| compound | symmetry | case | functional | cell volume per atom [Å^3/atom] | experiment |
|---|---|---|---|---|---|
| CrB-type niobium monoboride | - | (010)-plane biaxial strain: +3% | optB86b-vdW | 12.0 | unstrained NbB (Cmcm): volume 11.39 Å³/atom (diffraction) |
| TiTa3V2N6 | R32, rhombohedral | - | HSE03 | 9.6 | - |
| Ti2Mo2CN3 | Imm2, orthorhombic | - | PET-OMat-S (machine-learned potential) | 10.0 | - |
| ScPdCuSn | F-43m, cubic | - | BLYP | 18.3 | - |
| CaCoGeSi2 | I4mm, tetragonal | - | r2SCAN | 16.3 | - |
| WMo3N4 | P-3m1, trigonal | - | MACE-MPA-0 (machine-learned potential) | 9.9 | - |
| TiSi3C4 | R3m, rhombohedral | at p = 4 GPa | PET-MAD-S 1.6 (machine-learned potential) | 10.8 | - |
| RbKBr2F2 | Cmcm, orthorhombic | - | r2SCAN | 25.4 | - |
| 2H delafossite YCuO2 | - | (0001)-plane biaxial strain: -1% | TM | 15.1 | - |
| In2BP3 | I-4m2 | -1.5% biaxial strain in the (001) plane | PBEsol | 19.7 | - |
| Na3Ag3Sb2 | R-3m | - | BLYP | 28.3 | - |
| Ti3Zr | Pmm2, orthorhombic | - | optB88-vdW | 18.6 | - |